First-principles data

Co4Ni5 (I4/mmm, No. 139) by DFT-PBEsol => volume 10.4 Å³/atom
CsRbCuAuCl6 (I-4m2, No. 119) by DFT-HSE06 => volume 29.6 Å³/atom
yttrium phosphate (P6_222, No. 180) by DFT-r2SCAN => energy of formation -3.10 eV/atom
FeAl3Si2 (Pbcn, No. 60), Co substituting for Fe (Co_Fe), 1/4 substitution by DFT (LDA) => density of states within about 0.4 eV of the Fermi level 0.237 states/eV per atom
alpha-polonium, (311)-oriented surface, thickness t = 7.0 Å by DFT-PBEsol => work function 4.61 eV
Ti2NbWCu2 (P4mm, No. 99) by r²SCAN+D3(BJ) => volume 14.7 Å³/atom
LaScTiIr2 (I-4m2, No. 119), Hf substituting for Sc (Hf_Sc), 1/5 substitution by DFT-r2SCAN => substitution energy -0.02 eV
La5Pb3Sb (P6_3/mcm, No. 193), neutral Pb vacancy defect (Vac_Pb), 36 atoms/cell by DFT-r2SCAN => mean outward shift of the defect site's first shell of neighbours 0.030 Å, largest shift of a host atom 0.224 Å
Ta2Pd18In3Ga (I4/mmm) by DFT-PBEsol => energy of formation -0.51 eV/atom
MoBiF6 (R-3) by DFT-r2SCAN => mean electron mass 0.83 m_e
Zr4SiC2 (Cmcm, No. 63), P substituting for C (P_C), 1/8 substitution by PET-OMat-S (machine-learned potential) => substitution energy -0.50 eV
berndtite (tin disulfide) (P-3m1, No. 164), Ag substituting for Sn (Ag_Sn), 1/9 substitution by DFT-r2SCAN (remark: doubtful: it includes the strain energy of another functional's geometry) => substitution energy 2.97 eV
Hf3ZrSe6Te2 (Cm), sheet, 2 layers by r²SCAN+D3(BJ) => electron affinity 4.98 eV
TiNi2Sn (Fm-3m), Hf substituting for Ti, 1 in 8 by r²SCAN+SOC => substitution energy -0.10 eV
BaCa2Br6 (P-31m, No. 162), (11-20)-oriented surface, thickness t = 3.7 Å by WC => ionization energy 6.51 eV
Cs2MnSnTe4 (Fddd, No. 70), (001)-oriented surface, thickness t = 12.7 Å by DFT-HSE06 => ionization energy 4.77 eV
SnBiSe3 (R-3, No. 148) by HSE06+D3(BJ) => calculated band gap 0.55 eV
BaPb2C2O6F2 (R-3m), sheet, 3 layers by DFT-HSE06 => calculated band gap 4.95 eV
GaAl3N4 (P-4m2, No. 115), neutral Al vacancy defect (Vac_Al) (site 1 of 2), 32 atoms per supercell, pure elements as reference by DFT (LDA) (remark: doubtful: it includes the strain energy of another functional's geometry) => defect formation energy 9.58 eV
Sr3Zn3Al (P-1, No. 2) by DFT-r2SCAN => density of states within about 0.4 eV of the Fermi level 0.651 states/eV per atom
Zr4CuP (P4/mcc, No. 124), C substituting for P (C_P), 1/4 substitution by DFT-r2SCAN => density of states within about 0.4 eV of the Fermi level 0.878 states/eV per atom
Ga7Te10 (R32, No. 155), Cr substituting for Te (Cr_Te) (site 5 of 5), 1/20 substitution by DFT-PBEsol => net spin moment of the cell 4 μB, largest spin moment on one atom 3.606 μB
Rb2CaSn2Se4 (C2/m) by SevenNet-0 (machine-learned potential) => volume 33.2 Å³/atom
corundum-type gallium oxide, (0001)-oriented surface, thickness t = 4.5 Å by HSE06@PBE => calculated smallest direct gap 4.040 eV; vs expt.: bulk Ga2O3 (α (corundum), R-3c): smallest direct gap 5.3 eV
Ru3Ni (P-6m2, No. 187), Cu substituting for Ni (Cu_Ni), 1/9 substitution by SevenNet-l3i5 (machine-learned potential) => substitution energy 0.06 eV
CsRbTeSe (P3m1, No. 156), neutral Se-on-Te antisite (Se_Te), 36 atoms per supercell, pure elements as reference by PET-MAD-S 1.6 (machine-learned potential) => defect formation energy -0.11 eV
RhNi3Ag2 (P1) by DFT-PBEsol (remark: doubtful: the cells may differ in a second way, such as a distortion that only some of them made, so their differences needn't come from the stated change) => density of states within about 0.4 eV of the Fermi level 1.322 states/eV per atom, spin polarisation near the Fermi level -37.89 %, largest spin moment on one atom 0.555 μB
M-YTaO4 (C2/c), Mo substituting for Ta, 25% Mo by DFT-PBEsol => calculated widest gap near the Fermi level 2.529 eV, calculated gap between filled and empty levels 0.199 eV; vs expt.: undoped YTaO4 (C2/c): band gap 5.0 eV (transmittance)
La3CuO6 (P2/m, No. 10), (110)-oriented surface, thickness t = 12.6 Å by MACE-MPA-0+D3(BJ) (machine-learned potential) => surface energy 0.93 J/m2
SnGeSe4 (P-42c), (101) surface, 5.0 Å film by DFT-r2SCAN => surface energy 0.07 J/m2
ZrAu2, (100)-oriented slab, ~7 Å thick, outermost Au replaced by Ag by DFT-r2SCAN => density of states within about 0.2 eV of the Fermi level 0.942 states/eV per atom
V4MoSn (Amm2, No. 38) by AM05 => density of states within about 0.4 eV of the Fermi level 0.945 states/eV per atom